formula	symmetry	system	theory	remark	result	expt.
PdAgSn2Al2	P-6m2, hexagonal	-	PET-OMat-S (machine-learned potential)	-	stiffness matrix element C44 8.76 GPa; isotropic Poisson ratio (VRH) 0.421; polycrystalline P-wave velocity 3.448 km/s; shear sound speed (polycrystalline) 1.271 km/s; Θ_D (elastic) 155.8 K	-
WRuO4	P-421m, tetragonal	-	PET-MAD-S 1.6 (machine-learned potential)	-	stiffness matrix element C44 97.85 GPa; isotropic Poisson ratio (VRH) 0.319; polycrystalline P-wave velocity 6.460 km/s; shear sound speed (polycrystalline) 3.330 km/s; Θ_D (elastic) 500.9 K	-
ordered Hf0.5Ti0.5N	P4/mmm, tetragonal	on the lattice of HfZrN2	PET-MAD-S 1.6 (machine-learned potential)	-	stiffness matrix element C44 102.2 GPa; isotropic Poisson ratio (VRH) 0.216; polycrystalline P-wave velocity 5.990 km/s; shear sound speed (polycrystalline) 3.606 km/s; Θ_D (elastic) 520.2 K	-
AlB2-type titanium diboride	-	-	SevenNet-0 (machine-learned potential)	-	stiffness matrix element C44 151.0 GPa; isotropic Poisson ratio (VRH) 0.272; polycrystalline P-wave velocity 9.928 km/s; shear sound speed (polycrystalline) 5.557 km/s; Θ_D (elastic) 899.2 K	C44 250 GPa (hexagonal, single crystal, 298 K), Poisson's ratio 0.11 (polycrystal), longitudinal speed of sound 10.79 km/s (ceramic, sample density 4.36 g/cm3), transverse speed of sound 7000 m/s, or 7 km/s (ceramic), Debye temperature 807 K (calorimetric, low temperature, acoustic modes only convention, low-temperature heat capacity)
rock-salt ZrN	Fm-3m	-	LAK	-	stiffness matrix element C44 118.7 GPa; isotropic Poisson ratio (VRH) 0.253; polycrystalline P-wave velocity 7.971 km/s; shear sound speed (polycrystalline) 4.585 km/s; Θ_D (elastic) 655.6 K	C44 138 GPa (295 K, neutron scattering), Poisson's ratio 0.26, Debye temperature 515 K (calorimetric)
Hg4SSe3	P3m1	-	DFT (PBEsol)	-	stiffness matrix element C44 11.99 GPa; isotropic Poisson ratio (VRH) 0.377; polycrystalline P-wave velocity 3.004 km/s; shear sound speed (polycrystalline) 1.336 km/s; Θ_D (elastic) 147.9 K	-
ordered Ga0.5Al1.5BN3	P3m1, trigonal	-	PET-MAD-S 1.6 (machine-learned potential)	-	stiffness matrix element C44 111.9 GPa	-
L12 Ni3Pd	Pm-3m, cubic	-	DFT (PBE)	-	stiffness matrix element C44 110.8 GPa; maximum site-projected spin moment 0.740 Bohr magnetons; isotropic Poisson ratio (VRH) 0.307; polycrystalline P-wave velocity 5.517 km/s; shear sound speed (polycrystalline) 2.913 km/s; Θ_D (elastic) 422.4 K	-
CSi9	I-4m2	-	GFN1-xTB (tight binding)	-	stiffness matrix element C44 64.56 GPa	-
Al5P2As3	R3m	-	GFN1-xTB (tight binding)	-	stiffness matrix element C44 26.92 GPa	-
NiIn2SnO6	P-6m2, hexagonal	-	PET-OMat-S (machine-learned potential)	-	stiffness matrix element C44 57.76 GPa	-
BiNiO3	R3c	-	MACE-MPA-0 (machine-learned potential)	doubtful: it relaxed to a cell whose proportions differ from the given one's by over 8%	stiffness matrix element C44 70.46 GPa	-
Al6Sb5Bi	P-4m2, tetragonal	-	PET-OMAD-S (machine-learned potential)	-	stiffness matrix element C44 36.63 GPa	-
PdPt5	P-6m2, hexagonal	-	EAM (force field)	-	stiffness matrix element C44 42.35 GPa	-
ordered KBr0.5I0.5	P4/mmm, tetragonal	-	PET-OMAD-S (machine-learned potential)	-	stiffness matrix element C44 3.80 GPa	-
ordered Sn0.0625Ge0.0625Si0.875	P-42m, tetragonal	-	PET-OMat-S (machine-learned potential)	-	stiffness matrix element C44 66.97 GPa	-
NaAgO	P4/mmm	-	SevenNet-l3i5 (machine-learned potential)	-	stiffness matrix element C44 16.95 GPa; isotropic Poisson ratio (VRH) 0.280; polycrystalline P-wave velocity 4.195 km/s; shear sound speed (polycrystalline) 2.320 km/s; Θ_D (elastic) 305.2 K	-
CrTi3MoN5	I4mm, tetragonal	-	PET-OMat-S (machine-learned potential)	not the ground state	stiffness matrix element C44 52.34 GPa; isotropic Poisson ratio (VRH) 0.326; polycrystalline P-wave velocity 8.041 km/s; shear sound speed (polycrystalline) 4.088 km/s; Θ_D (elastic) 643.1 K	-
FePt2Ni5	P4/mmm, tetragonal	-	PET-OMat-S (machine-learned potential)	-	stiffness matrix element C44 126.5 GPa; isotropic Poisson ratio (VRH) 0.207; polycrystalline P-wave velocity 4.530 km/s; shear sound speed (polycrystalline) 2.754 km/s; Θ_D (elastic) 393.6 K	-
Hf6MoGa2	P-62m, hexagonal	-	PET-OMat-S (machine-learned potential)	-	stiffness matrix element C44 66.43 GPa; isotropic Poisson ratio (VRH) 0.382; polycrystalline P-wave velocity 3.538 km/s; shear sound speed (polycrystalline) 1.545 km/s; Θ_D (elastic) 190.6 K	-
IrCuAl3	P3m1, trigonal	-	PET-OMat-S (machine-learned potential)	-	stiffness matrix element C44 69.30 GPa; isotropic Poisson ratio (VRH) 0.265; polycrystalline P-wave velocity 5.658 km/s; shear sound speed (polycrystalline) 3.202 km/s; Θ_D (elastic) 424.7 K	-
ordered Ta0.625Nb0.375C	R-3m, rhombohedral	-	MACE-MPA-0 (machine-learned potential)	-	stiffness matrix element C44 232.0 GPa	-
InAl2P3	P3m1, trigonal	-	PET-MAD-S 1.6 (machine-learned potential)	-	stiffness matrix element C44 34.64 GPa; isotropic Poisson ratio (VRH) 0.274; theoretical Vickers hardness (H_v, empirical model) 5.965 GPa; polycrystalline P-wave velocity 6.237 km/s; shear sound speed (polycrystalline) 3.478 km/s; Θ_D (elastic) 410.4 K	-
HfVCSi	R3m, rhombohedral	-	SevenNet-l3i5 (machine-learned potential)	doubtful: it relaxed to a cell whose proportions differ from the given one's by over 8%	stiffness matrix element C44 87.37 GPa; isotropic Poisson ratio (VRH) 0.334; polycrystalline P-wave velocity 5.993 km/s; shear sound speed (polycrystalline) 2.990 km/s; Θ_D (elastic) 419.8 K	-
Cd3In	Pm-3m, cubic	-	DFT-LDA	-	stiffness matrix element C44 0.53 GPa; isotropic Poisson ratio (VRH) 0.458; polycrystalline P-wave velocity 2.816 km/s; shear sound speed (polycrystalline) 0.787 km/s; Θ_D (elastic) 96.68 K	-
Lu2ScInN4	I-4m2	-	PET-MAD-S 1.6+D3(BJ) (machine-learned potential)	-	stiffness matrix element C44 142.3 GPa; isotropic Poisson ratio (VRH) 0.195; polycrystalline P-wave velocity 6.238 km/s; shear sound speed (polycrystalline) 3.840 km/s; Θ_D (elastic) 544.6 K	-
SnSi7C8	R3m	-	PET-OMAD-S (machine-learned potential)	-	stiffness matrix element C44 125.7 GPa; isotropic Poisson ratio (VRH) 0.195; theoretical Vickers hardness (H_v, empirical model) 23.02 GPa; polycrystalline P-wave velocity 10.18 km/s; shear sound speed (polycrystalline) 6.268 km/s; Θ_D (elastic) 925.8 K	-
gadolinium oxide	P-4m2, tetragonal	-	PET-OMat-S (machine-learned potential)	-	stiffness matrix element C44 27.47 GPa; isotropic Poisson ratio (VRH) 0.317; polycrystalline P-wave velocity 4.702 km/s; shear sound speed (polycrystalline) 2.435 km/s; Θ_D (elastic) 318.1 K	Gd2O3 (C2/m): Debye temperature 362 K (polycrystal, from elastic constants, sonic resonance); Gd2O3 (cubic, Ia-3): Poisson's ratio 0.276 (293 K)
Ga2AlSb3	I-4m2, tetragonal	-	PET-OMAD-S+D3(BJ) (machine-learned potential)	-	stiffness matrix element C44 36.57 GPa; isotropic Poisson ratio (VRH) 0.284; theoretical Vickers hardness (H_v, empirical model) 4.114 GPa; polycrystalline P-wave velocity 4.129 km/s; shear sound speed (polycrystalline) 2.266 km/s; Θ_D (elastic) 248.5 K	-
Ga4Sb3Bi	P-4m2, tetragonal	-	SevenNet-l3i5 (machine-learned potential)	-	stiffness matrix element C44 20.32 GPa	-
rock-salt TiN	Fm-3m	on the lattice of GaN	DFT (r2SCAN)	-	stiffness matrix element C44 179.2 GPa; isotropic Poisson ratio (VRH) 0.229; polycrystalline P-wave velocity 10.34 km/s; shear sound speed (polycrystalline) 6.132 km/s; Θ_D (elastic) 957.2 K	unstrained TiN (B1, Fm-3m): Debye temperature 636 K (calorimetric, computed per mole of metal atoms, not per mole of all atoms, low-temperature specific heat); unstrained TiN (Fm-3m): Poisson's ratio 0.22 (ceramic), longitudinal speed of sound 9.4 km/s (Brillouin scattering), transverse speed of sound 5.72 km/s (Brillouin scattering); unstrained TiN (cubic, Fm-3m): C44 163 GPa
Na2GaBC2	P-6m2	-	SevenNet-0 (machine-learned potential)	-	stiffness matrix element C44 30.55 GPa	-